Calculated properties

| Formula | Symmetry | System | Functional | Remark | Result | lab value |
|---|---|---|---|---|---|---|
| tetragonal ordered Sn₀.₅Ge₀.₅O₂ | P-42₁m | substitutional silver impurity at the tin site, 1/4 substitution | DFT-r2SCAN | - | cell parameter a 4.578 Å; cell length c 6.120 Å; mean dopant-site bond length (CN = 6) 2.070 Å; ΔV/V (per-atom volumes) -0.157 % | - |
| monoclinic SnSSe | C2/m | - | HSE06@PBE | - | calculated band-gap energy 1.4 eV | SnSSe (alloy, P-3m1): band gap 1.59 eV (nanostructure, diffuse reflectance) |
| monoclinic Li₄Mg | C2/m | (100)-oriented surface, thickness t = 6.8 Å | DFT-PBE | - | electron work function 3.1 eV | - |
| Pd4GeSi | C2/m | (100) surface, 9.9 Å film | DFT-PBEsol | - | electronic density of states near the Fermi level (within about 0.2 eV) 0.376 states/eV per atom | - |
| vacancy-ordered double perovskite rubidium hexabromotellurate | - | substitutional cesium impurity at the rubidium site, 1/8 substitution | r2SCAN+D4 | doubtful: it includes the strain energy of another functional's geometry | substitution energy E_sub -0.3 eV | - |
| low-temperature lithium arsenate | - | neutral oxygen vacancy (site 3 of 3), 32-atom simulation cell | HSE06@PBE | - | calculated widest band gap in the vicinity of the Fermi level 5.072 eV; calculated occupied-unoccupied gap 5.072 eV | - |
| orthorhombic ordered Ta₀.₅Nb₀.₅As₀.₅P₀.₅ | Imm2 | (100)-oriented surface, thickness t = 6.7 Å | revPBE | - | electronic density of states near the Fermi level (within about 0.2 eV) 0.521 states/eV per atom | - |
| MnFe2Co | P4mm | (110) surface, 4.0 Å film | DFT-PBE | - | net magnetic moment μ 2.8 μB per atom | - |
| TiTaGe2Si2 | F222 | (110) surface, 6.3 Å film | DFT-r2SCAN | - | electron work function 4.7 eV | - |
| trigonal ordered Ge₀.₇₅Si₀.₂₅ | P3m1 | neutral germanium vacancy (site 6 of 9), 48-atom simulation cell | DFT-PBEsol | doubtful | M_tot per cell 0.220 μ_B; largest on-site spin moment 0.039 μ_B | - |
| cubic zirconium oxysulfide | - | - | DFT-PBE | - | cell parameter a 5.743 Å; ρ_calc 4.883 g cm⁻³; avg. NN distance rNN 2.260 Å; minimum interatomic distance 2.096 Å | a = 5.7 Å (cubic), density 4.87 g/cm³ (cubic) |
| orthorhombic PtNiGe₂ | Pmn2₁ | (100)-oriented surface, thickness t = 7.1 Å | DFT (LDA) | - | electronic density of states near the Fermi level (within about 0.4 eV) 0.488 states/eV per atom | - |